r2SCAN run on gamma-MoC, at 20 GPa finished: D(E) averaged from about 0.2 eV below to about 0.2 eV above EF = 0.185 states/eV per atom, mean magnitude of the group velocity on the Fermi surface = 6.170 10⁵ m/s, direction-averaged Drude plasma frequency = 4.400 eV, free-carrier plasma energy in the ab plane = 4.582 eV, ωp ∥ c = 4.011 eV, ρ0λ averaged over transport directions = 16.43 10⁻¹⁶ Ω m²
PBEsol run on rock salt TiN (#225), at 6 GPa finished: D(E) averaged from about 0.2 eV below to about 0.2 eV above EF = 0.393 states/eV per atom, mean magnitude of the group velocity on the Fermi surface = 7.458 10⁵ m/s, direction-averaged Drude plasma frequency = 8.044 eV, ρ0λ averaged over transport directions = 5.886 10⁻¹⁶ Ω m²; vs lab value: TiN (Fm-3m) at ambient pressure: plasma energy 7 eV
LDA run on epsilon-HfH2, -1.6% isotropic strain within the (001) plane finished: D(E) averaged from about 0.2 eV below to about 0.2 eV above EF = 0.203 states/eV per atom, mean magnitude of the group velocity on the Fermi surface = 4.373 10⁵ m/s, direction-averaged Drude plasma frequency = 4.047 eV, free-carrier plasma energy in the ab plane = 4.009 eV, ωp ∥ c = 4.124 eV, ρ0λ averaged over transport directions = 17.00 10⁻¹⁶ Ω m²
PBEsol run on body-centered cubic Rb, at 6 GPa finished: D(E) averaged from about 0.2 eV below to about 0.2 eV above EF = 0.928 states/eV per atom, mean magnitude of the group velocity on the Fermi surface = 5.504 10⁵ m/s, c11 = 20.02 GPa, c12 = 18.43 GPa, c44 = 6.40 GPa; vs lab value: Rb (Im-3m) at ambient pressure: C11 3.42 GPa (6 K), C44 1.64 GPa (single crystal, 298 K); Rb (cubic, Im-3m) at ambient pressure: C12 2.5 GPa (single crystal, 170 K)
PBEsol run on CsCl-type ScCd finished: D(E) averaged from about 0.2 eV below to about 0.2 eV above EF = 1.042 states/eV per atom, mean magnitude of the group velocity on the Fermi surface = 3.340 10⁵ m/s, Voigt–Reuss–Hill shear modulus = 36.60 GPa, Hill Young's modulus EH = 94.73 GPa, c11 = 97.58 GPa, c12 = 66.17 GPa
r2SCAN run on Li3Ga2 (R-3m) finished: D(E) averaged from about 0.2 eV below to about 0.2 eV above EF = 0.177 states/eV per atom
r2SCAN run on TiMoN (P3m1) finished: D(E) averaged from about 0.2 eV below to about 0.2 eV above EF = 0.415 states/eV per atom, mean magnitude of the group velocity on the Fermi surface = 4.970 10⁵ m/s
PBE run on Ta3NbC4 (P4/mmm) finished: D(E) averaged from about 0.2 eV below to about 0.2 eV above EF = 0.308 states/eV per atom
PBEsol run on hexagonal LaAuGa (#194) finished: D(E) averaged from about 0.2 eV below to about 0.2 eV above EF = 0.724 states/eV per atom, Voigt–Reuss–Hill shear modulus = 37.21 GPa, Hill Young's modulus EH = 96.66 GPa, direction-averaged Drude plasma frequency = 4.347 eV, free-carrier plasma energy in the ab plane = 3.553 eV, ωp ∥ c = 5.607 eV
PBEsol run on C54-TiSi2, +1% isotropic strain within the (001) plane finished: D(E) averaged from about 0.2 eV below to about 0.2 eV above EF = 0.363 states/eV per atom, direction-averaged Drude plasma frequency = 5.068 eV, ρ0λ averaged over transport directions = 12.56 10⁻¹⁶ Ω m², strain energy Es = 2.932 meV atom⁻¹, average of the two in-plane principal stresses (tension taken as positive) = 3.380 GPa; vs lab value: unstrained TiSi2 (Fddd): plasma energy 4.2 eV (optical)
LDA run on AuCu3-type ScIn3 (Pm-3m), on the lattice of YIn3 finished: D(E) averaged from about 0.2 eV below to about 0.2 eV above EF = 0.498 states/eV per atom, mean magnitude of the group velocity on the Fermi surface = 6.391 10⁵ m/s
PBE run on trigonal Ti2Mo (#164) finished: D(E) averaged from about 0.2 eV below to about 0.2 eV above EF = 1.325 states/eV per atom, mean magnitude of the group velocity on the Fermi surface = 2.681 10⁵ m/s
PBE run on Li3Au (Fm-3m), -1.5% uniaxial strain along [001] finished: D(E) averaged from about 0.2 eV below to about 0.2 eV above EF = 0.329 states/eV per atom, mean magnitude of the group velocity on the Fermi surface = 7.379 10⁵ m/s, strain energy Es = 0.090 meV atom⁻¹, uniaxial normal stress (compression negative) = -0.195 GPa
r2SCAN run on B2 YZn (Pm-3m), +3% uniaxial strain along [001] finished: D(E) averaged from about 0.2 eV below to about 0.2 eV above EF = 0.903 states/eV per atom, mean magnitude of the group velocity on the Fermi surface = 3.690 10⁵ m/s, direction-averaged Drude plasma frequency = 4.385 eV, free-carrier plasma energy in the ab plane = 4.236 eV, ωp ∥ c = 4.669 eV, ρ0λ averaged over transport directions = 12.02 10⁻¹⁶ Ω m²
rev-vdW-DF2 run on α′-Ag3In, at 5 GPa (remark: doubtful) finished: D(E) averaged from about 0.2 eV below to about 0.2 eV above EF = 0.279 states/eV per atom
r2SCAN run on HfNbN (P4/nmm), on the lattice of TaNbN finished: D(E) averaged from about 0.2 eV below to about 0.2 eV above EF = 0.494 states/eV per atom, direction-averaged Drude plasma frequency = 4.366 eV, free-carrier plasma energy in the ab plane = 4.702 eV, ωp ∥ c = 3.600 eV, ρ0λ averaged over transport directions = 12.36 10⁻¹⁶ Ω m², ρ0λ within the basal plane = 10.87 10⁻¹⁶ Ω m²
optB86b-vdW run on MnP-type IrSi finished: D(E) averaged from about 0.2 eV below to about 0.2 eV above EF = 0.364 states/eV per atom
SCAN run on TaRuRhCu (P4mm), on the lattice of TaRuRhAl finished: D(E) averaged from about 0.2 eV below to about 0.2 eV above EF = 0.420 states/eV per atom, mean magnitude of the group velocity on the Fermi surface = 4.479 10⁵ m/s
optB88-vdW run on VMoC (R3m) finished: D(E) averaged from about 0.2 eV below to about 0.2 eV above EF = 0.794 states/eV per atom, mean magnitude of the group velocity on the Fermi surface = 3.613 10⁵ m/s
PBEsol+SOC run on rutile-type IrO2, at 12 GPa finished: D(E) averaged from about 0.2 eV below to about 0.2 eV above EF = 0.434 states/eV per atom
PBEsol run on tetragonal YNi2B2C (#139), -3% isotropic strain within the (001) plane finished: D(E) averaged from about 0.2 eV below to about 0.2 eV above EF = 0.470 states/eV per atom, direction-averaged Drude plasma frequency = 4.754 eV, free-carrier plasma energy in the ab plane = 4.737 eV, ωp ∥ c = 4.787 eV, ρ0λ averaged over transport directions = 9.589 10⁻¹⁶ Ω m², ρ0λ within the basal plane = 9.787 10⁻¹⁶ Ω m²; vs lab value: unstrained YNi2B2C (I4/mmm): plasma energy 4.25 eV (reflectance and EELS), plasma energy 4.25 eV (by reflectance and electron energy loss)
vdW-DF2 run on L12 AuCu3, at 12 GPa finished: D(E) averaged from about 0.2 eV below to about 0.2 eV above EF = 0.281 states/eV per atom
PBE run on trigonal SnSi3 (#156), keeping the GeSi3 lattice finished: D(E) averaged from about 0.2 eV below to about 0.2 eV above EF = 0.098 states/eV per atom
PBE run on tetragonal Sc2BC2 (#139) finished: D(E) averaged from about 0.2 eV below to about 0.2 eV above EF = 0.378 states/eV per atom
AM05 run on α-Al finished: D(E) averaged from about 0.2 eV below to about 0.2 eV above EF = 0.382 states/eV per atom, mean magnitude of the group velocity on the Fermi surface = 14.96 10⁵ m/s, Voigt–Reuss–Hill shear modulus = 38.06 GPa, Hill Young's modulus EH = 99.51 GPa, c11 = 126.9 GPa, c12 = 65.60 GPa; vs lab value: shear modulus 27.2 GPa (A1 (fcc), polycrystal), Young's modulus 70.6 GPa, C11 106.9 GPa (single crystal, 293 K, ultrasonic), C12 61 GPa (single crystal, 300 K)
PBE run on tetragonal YAg2 (#139) finished: D(E) averaged from about 0.2 eV below to about 0.2 eV above EF = 0.425 states/eV per atom, mean magnitude of the group velocity on the Fermi surface = 5.588 10⁵ m/s
PBEsol run on YTiGa (P4/nmm) finished: D(E) averaged from about 0.2 eV below to about 0.2 eV above EF = 1.240 states/eV per atom, Voigt–Reuss–Hill shear modulus = 36.87 GPa, Hill Young's modulus EH = 95.85 GPa, c11 = 116.5 GPa, c12 = 75.55 GPa, c13 = 54.93 GPa
PBEsol run on epsilon-ZrH2 finished: D(E) averaged from about 0.2 eV below to about 0.2 eV above EF = 0.193 states/eV per atom, mean magnitude of the group velocity on the Fermi surface = 4.547 10⁵ m/s, direction-averaged Drude plasma frequency = 3.760 eV, free-carrier plasma energy in the ab plane = 3.697 eV, ωp ∥ c = 3.882 eV, ρ0λ averaged over transport directions = 19.16 10⁻¹⁶ Ω m²
PBEsol+SOC run on tetragonal LaRuSi3 (#107) finished: D(E) averaged from about 0.2 eV below to about 0.2 eV above EF = 0.367 states/eV per atom
PBEsol run on cubic Pt (#225), [110] axis strained uniaxially by -0.8% finished: D(E) averaged from about 0.2 eV below to about 0.2 eV above EF = 1.778 states/eV per atom, mean magnitude of the group velocity on the Fermi surface = 4.378 10⁵ m/s, direction-averaged Drude plasma frequency = 8.892 eV, ρ0λ averaged over transport directions = 3.454 10⁻¹⁶ Ω m², strain energy Es = 0.560 meV atom⁻¹, uniaxial normal stress (compression negative) = -1.663 GPa; vs lab value: unstrained Pt (fcc, Fm-3m): plasma energy 5.15 eV (optical)
r2SCAN run on L21 ZrCu2Al finished: D(E) averaged from about 0.2 eV below to about 0.2 eV above EF = 0.291 states/eV per atom, mean magnitude of the group velocity on the Fermi surface = 7.705 10⁵ m/s, direction-averaged Drude plasma frequency = 5.477 eV, ρ0λ averaged over transport directions = 12.31 10⁻¹⁶ Ω m²
r2SCAN run on trigonal Zr2NbCN2 (#156) finished: D(E) averaged from about 0.2 eV below to about 0.2 eV above EF = 0.304 states/eV per atom, Voigt–Reuss–Hill shear modulus = 172.3 GPa, Hill Young's modulus EH = 425.5 GPa, c11 = 486.5 GPa, c12 = 136.8 GPa, c13 = 175.0 GPa